DFT results

MgCd4S2Se3 [R3m], -3% uniaxial strain along [0001] | DFT-LDA | V/N 25.6 A^3/atom
A-type yttrium oxide, +0.8% biaxial strain in the (0001) plane | DFT (PBEsol) | V/N 13.3 A^3/atom [expt.: unstrained Y2O3 (Ia-3): volume = 14.81 Å³/atom (diffraction)]
dimolybdenum carbide [P-3m1] | hybrid DFT (HSE06) | V/N 12.2 A^3/atom
RuCo2Al3 intermetallic [P4/mmm] | PET-OMAD-S (machine-learned potential) | V/N 11.9 A^3/atom
potassium samarium selenide KSmSe2 [R-3m] | CHGNet 0.3.0 (machine-learned potential) | V/N 31.0 A^3/atom
Mo3Ir [Pm-3n], +1% uniaxial strain along [111] | PET-OMat-S (machine-learned potential) | V/N 15.5 A^3/atom
Cd2SSe [P-4m2], +1.5% biaxial strain in the (110) plane | DFT (PBEsol) | V/N 26.7 A^3/atom
indium copper gallium oxide In2CuGa3O6 [C2/m], +1.5% biaxial strain in the (001) plane | DFT (PBEsol) | V/N 12.4 A^3/atom